Simulation summary

| Crystal | Space group | Case | Functional | Remark | Result | observed |
|---|---|---|---|---|---|---|
| Bi2Si2O7 | C2/m | +1% (001) biaxial strain, out-of-plane dimension fixed | DFT-r2SCAN | - | calculated smallest valence-to-conduction band gap at the same k-point 2.716 eV | - |
| C7H4I2Se | P21/m | - | HSE06+D3(BJ) | - | calculated smallest valence-to-conduction band gap at the same k-point 1.489 eV | - |
| GeBr4 | I-42m | at 1.5 GPa | HSE06+D3 | - | calculated smallest valence-to-conduction band gap at the same k-point 4.263 eV; harmonic mean of the directional hole effective masses 1.486 m0 | - |
| cesium rubidium iridium fluoride Cs2RbIrF6 | I4/m | - | DFT-r2SCAN | - | calculated smallest valence-to-conduction band gap at the same k-point 3.071 eV | - |
| silver dichromate (Ag2Cr2O7) | C2/m | - | DFT-PBEsol | - | calculated smallest valence-to-conduction band gap at the same k-point 0.926 eV | - |
| Cu2HfTe3 | C2/m | -2.4% uniaxial strain along [100] | DFT-HSE06 | - | calculated smallest valence-to-conduction band gap at the same k-point 0.943 eV; strain energy E_s 3.925 meV atom⁻¹; uniaxial stress (tension positive) -1.937 GPa | - |
| Hf3S5Se | Cm | +0.75% shear strain between [010] and [100] | PBEsol0 | - | calculated smallest valence-to-conduction band gap at the same k-point 2.511 eV | unstrained Hf3S5Se (alloy, P-3m1): band gap = 1.73 eV (300 K, optical absorption edge) |
| ordered ZnS0.5Se0.5 | R3m | - | DFT-r2SCAN | - | calculated smallest valence-to-conduction band gap at the same k-point 2.036 eV | - |
| CaSeF6 | C2/m | - | WC | - | calculated smallest valence-to-conduction band gap at the same k-point 4.632 eV | - |
| Ga3AlSe2S2 | P3m1 | +2.4% uniaxial strain along [1-100], other dimensions held | rev-vdW-DF2 | - | calculated smallest valence-to-conduction band gap at the same k-point 1.109 eV | - |
| gold gallium selenide AuGaSe2 | Ibam | - | rev-vdW-DF2 | - | calculated smallest valence-to-conduction band gap at the same k-point 0.391 eV | - |
| rubidium hafnium telluride Rb4HfTe4 | I-42m | - | GW (G0W0 from r2SCAN) | - | calculated smallest valence-to-conduction band gap at the same k-point 3.954 eV | - |
| Na2H16SO12 | P-1 | +2.25% (001) biaxial strain, out-of-plane dimension fixed | DD-RSH-CAM | - | calculated smallest valence-to-conduction band gap at the same k-point 10.51 eV | - |
| VCoNiSi3 | R3m | +0.75% uniaxial strain along [1-100] | DFT-HSE06 | - | calculated smallest valence-to-conduction band gap at the same k-point 1.337 eV; median of the optical transition energies 3.037 eV | - |
| beryllium oxide (BeO) | P42/mnm | - | r2SCANh | - | calculated smallest valence-to-conduction band gap at the same k-point 9.079 eV | BeO (wurtzite, P63mc): band gap = 10.6 eV |
| Mg3Zn3S2Se4 | P3m1 | external pressure of 1 GPa | RS-DDH | - | calculated smallest valence-to-conduction band gap at the same k-point 3.129 eV | - |
| InAlPAs | P3m1 | under uniaxial strain of +1.5% in the [1-100] direction | M11 | - | calculated smallest valence-to-conduction band gap at the same k-point 5.678 eV | - |
| lutetium gallium oxide LuGaO3 | Imma | in the LaGaO3 lattice | DFT-HSE06 | - | calculated smallest valence-to-conduction band gap at the same k-point 4.338 eV | - |
| indium oxide (In2O3) | C2/m | external pressure of 2 GPa | DFT-PBEsol | - | calculated smallest valence-to-conduction band gap at the same k-point 0.724 eV | In2O3 (bixbyite, Ia-3) at ambient pressure: band gap = 2.9 eV |
| In3BN4 | Imm2 | - | DFT-HSE06 | - | calculated smallest valence-to-conduction band gap at the same k-point 0.936 eV | - |
| SnPbSSe | Pm | - | DFT-HSE06 | - | calculated smallest valence-to-conduction band gap at the same k-point 1.341 eV | - |
| Al2GeS | I-42d | external pressure of 6 GPa | TASK | - | calculated smallest valence-to-conduction band gap at the same k-point 2.206 eV | - |
| WSn2S4Se2 | P3m1 | on the lattice of WV2S4Se2 | HSE06+D3(BJ) | doubtful | calculated smallest valence-to-conduction band gap at the same k-point 1.153 eV | - |
| Al6N5As | R3 | +1% (0001) biaxial strain, out-of-plane dimension fixed | DFT-HSE06 | - | calculated smallest valence-to-conduction band gap at the same k-point 3.086 eV; harmonic mean of the directional hole effective masses 0.850 m0; strain energy E_s 3.114 meV atom⁻¹; average in-plane stress (σ_xx + σ_yy)/2 (tensile > 0) 4.202 GPa | - |